Benchmark for lawsonite (CaAl2Si2O7(OH)2·H2O) (Pnma)

Volume: calculated: r2SCAN 8.86 Å³/atom | expt.: 8.86 Å³/atom (233 K, diffraction)